Calculated properties

NbPd2 in Immm, no. 71, pressurized to 6 GPa by DFT-LDA → min. optical phonon freq. at Γ (imag. as negative) 150.2 cm-1
GeHfY in P4/nmm, no. 129 by PET-OMat-S (machine-learned potential) (remark: without LO-TO splitting) → highest-frequency Γ mode without LO–TO splitting 178 cm-1
Ag2Ga2La in I4/mmm, no. 139 by rev-vdW-DF2 → mean density of states in a window of roughly ±0.2 eV centred on EF 0.531 states/eV per atom
diantimony trisulfide (Sb2S3) in Pmn21, no. 31 by r2SCAN+D3(BJ) (remark: without LO-TO splitting) → highest-frequency Γ mode without LO–TO splitting 337 cm-1
bismuth oxytelluride (Bi2O2Te) in I4/mmm, no. 139, -1.6% (001) biaxial strain by TM → calculated energy gap 0.00 eV
quaternary Heusler CoMnNiSn in F-43m, no. 216, +0.5% (001) biaxial strain by DFT-LDA → net spin moment 1.17 μB per atom [observed: unstrained CoMnNiSn (F-43m): saturation moment per atom = 1.2 μB (5 K, magnetisation isotherm to 50 kOe)]
Au2Si2Y in I4/mmm, no. 139 by DFT-LDA → mean density of states in a window of roughly ±0.2 eV centred on EF 0.235 states/eV per atom
tungsten digermanide (WGe2) in I4/mmm, no. 139, +0.5% [110] uniaxial strain by r2SCAN meta-GGA → cell volume per atom 15.1 Å^3/atom
As3Ga2In2Sb in P3m1, no. 156, pressurized to 1.5 GPa by HSE06 hybrid DFT → calculated energy gap 0.00 eV
N4TaY3 in Cmmm, no. 65, same cell size and shape as Sc3TaN4 by HSE06 hybrid DFT → mean density of states in a window of roughly ±0.2 eV centred on EF 0.162 states/eV per atom
Mo3Se8Zr in P-3m1, no. 164, same cell size and shape as Hf3ZrSe8 by SOGGA → net spin moment 0.00 μB per atom
B3InSb4 in R3m, no. 160, pressurized to 10 GPa by r2SCAN meta-GGA → min. optical phonon freq. at Γ (imag. as negative) 11.22 cm-1
AlGaS2Se in Cm, no. 8, -0.5% (100) biaxial strain by HSE06 hybrid DFT → cell volume per atom 23.2 Å^3/atom
Gd3OSc in Pm-3m, no. 221, pressurized to 4.5 GPa by GGA-PBEsol (remark: not the ground state) → cell volume per atom 21.2 Å^3/atom
S3Se3TiZr2 in P3m1, no. 156 by GLLB-SC → directionally averaged hole effective mass (harmonic mean) 0.276 m_e
beryllium monoxide (BeO) in P42/mnm, no. 136 by r2SCAN meta-GGA → cell volume per atom 7.1 Å^3/atom [observed: volume = 6.97 Å³/atom (diffraction)]
BiPb2Sr in P4/mmm, no. 123, +0.8% (110) biaxial strain by sX-LDA → calculated energy gap 0.00 eV
AuNi5Sn6 in R-3, no. 148, -2.25% (0001) biaxial strain by r2SCAN meta-GGA → lattice strain perpendicular to the (0001) planes 2.356 %
strontium metatantalate (SrTa2O6) in C2/m, no. 12, +3.6% [100]/[010] shear strain by HSE06 hybrid DFT → calculated lowest direct band-gap energy E_dir 5.809 eV, strain energy 2.927 meV atom⁻¹, shear stress 1.769 GPa [observed: unstrained SrTa2O6 (orthorhombic, Pnma): band gap = 4.4 eV]
AlN7Sc6 in Immm, no. 71, +0.8% (001) biaxial strain by GGA-PBEsol → cell volume per atom 10.9 Å^3/atom
BaBi2O6Pd in R3, no. 146 by AM05 → calculated energy gap 1.04 eV
RhV4 in I4/m, no. 87, same cell size and shape as Ta4Rh by GGA-PBEsol → mean density of states in a window of roughly ±0.2 eV centred on EF 1.083 states/eV per atom
antifluorite Na2S in Fm-3m by DD-RSH-CAM → calculated lowest direct band-gap energy E_dir 4.594 eV
BaRhCu2 in R-3m by r2SCAN meta-GGA → mean density of states in a window of roughly ±0.2 eV centred on EF 0.479 states/eV per atom, mean Fermi speed 5.137 10⁵ m/s, Drude plasma energy ħω_p averaged over directions 4.109 eV, basal-plane Drude plasma energy ħω_p 4.721 eV, bare c-axis plasma frequency ωp,c 2.468 eV, direction-averaged resistivity scaling figure of merit (ρ0λ) 16.19 10⁻¹⁶ Ω m²